[r²SCAN+rVV10] Rb2TeS4 (space group C2/m): static dielectric constant = 14.0
[DFT-r2SCAN] Th3O4Br4 (space group C2/m): static dielectric constant = 12.5
[r²SCAN+D4] ZnGeP2S6 (space group R3): static dielectric constant = 13.5
[r²SCAN+rVV10] Na2NiP2 (space group Cmcm): static dielectric constant = 19.7
[DFT-r2SCAN] Ca5Zr3F22 (space group P21212): static dielectric constant = 11.1
[r²SCAN+rVV10] LaBi3S6 (space group Pmn21): static dielectric constant = 48.9
[r²SCAN+rVV10] BeThN2 (space group Cmc21): static dielectric constant = 21.4
[DFT-r2SCAN] YVO4 (space group I41/amd): static dielectric constant = 11.2; vs observed: static permittivity 11.03 (polycrystal, microwave TE01δ resonator)
[DFT-HSE06] AuScO2 (space group R-3m): static dielectric constant = 12.6
[r²SCAN+rVV10] CaMgSi (space group F-43m): static dielectric constant = 15.1
[r²SCAN+rVV10] ThNF (space group R-3m): static dielectric constant = 18.1
[r²SCAN+rVV10] LiCaLaCl6 (space group P3): static dielectric constant = 13.4
[DFT-r2SCAN] Rb7CaLu6F27 (space group Immm): static dielectric constant = 6.9
[DFT-r2SCAN] CsPbBiS3 (space group P3m1): static dielectric constant = 59.6